DFT results

DFT-HSE06 predicts that In2Al3P5 (I-4m2) (at 3 GPa) has a volume of 21.7 Å³ per atom.
DFT-PBEsol gives orthorhombic PtAl₂ (Pnnm, #58) (same cell size and shape as PtSi₂) a density of states within about 0.2 eV of the Fermi level of 0.391 states/eV per atom.
MACE-MPA-0 (machine-learned potential) predicts that monoclinic Sr₄BeCdP₂As₂ (Pm, #6) has a lowest optical phonon at the zone centre (negative if imaginary) of 47.57 cm⁻¹.
DFT-HSE06 gives tetragonal TaZnGaGe (I-4m2, #119) a lowest optical phonon at the zone centre (negative if imaginary) of 62.95 cm⁻¹.
r2SCAN+D4 predicts that Ca2LiO2Br (R-3m) has a static permittivity of 7.6.
DFT-PBEsol gives Ag3Al (P-6m2) (remark: without LO-TO splitting) a top optical phonon of 289 cm⁻¹.
DFT-r2SCAN gives cubic TiFeNiAl (F-43m, #216) ((001)-plane biaxial strain: +1.5%) a density of states within about 0.2 eV of the Fermi level of 0.354 states/eV per atom, a mean Fermi velocity of 3.651 10⁵ m/s, a spin polarisation near the Fermi level of 88.93 %, a largest spin moment on one atom of 1.232 μB, an energy relative to the unstrained cell of 4.742 meV/atom and a mean in-plane stress, positive in tension of 4.146 GPa.
PET-OMat-S+D3(BJ) (machine-learned potential) predicts that tetragonal Ca₄AsSbO (I4mm, #107) has a bulk modulus of 54 GPa.
rigid-ion Morse (force field) gives ZrO2 (P42/nmc) (remark: doubtful) a volume of 11.0 Å³ per atom. In experiments on it, the volume is 11.16 Å³/atom (diffraction).
SOGGA predicts that Cd2Sn2NAs3 (C2) (remark: without LO-TO splitting) has a top optical phonon of 537 cm⁻¹.
DFT-r2SCAN gives SrTa2O6 (C2/m) (remark: without LO-TO splitting) a top optical phonon of 859 cm⁻¹.
PET-OMat-S (machine-learned potential) gives Nb2ZnC (P63/mmc) (+1% biaxial strain in the (10-10) plane) a volume of 15.0 Å³ per atom.
DFT-PBEsol predicts that tetragonal Ru₂CO (I4₁/amd, #141) (remark: without LO-TO splitting) has a top optical phonon of 491 cm⁻¹.
MACE-MPA-0 (machine-learned potential) predicts that orthorhombic MoWIrNi (Fmmm, #69) has a volume of 14.1 Å³ per atom.
PBEsol+DMFT gives anti-NiAs-type NbN (+0.75% strain applied along the [1-100] axis) a largest lasting moment of a d shell in the paramagnet of 0.032 μB, a largest instantaneous moment of a d shell of 1.566 μB and a mass enhancement of the quasiparticles of 1.075.
DFT-PBEsol gives ilmenite NiTiO₃ (-1.5% strain applied along the [0001] axis) (remark: not the ground state; without LO-TO splitting) a top optical phonon of 661 cm⁻¹. Experiment gives unstrained NiTiO3 (R-3) a highest zone-centre phonon of 705 cm⁻¹ (powder, Raman spectroscopy).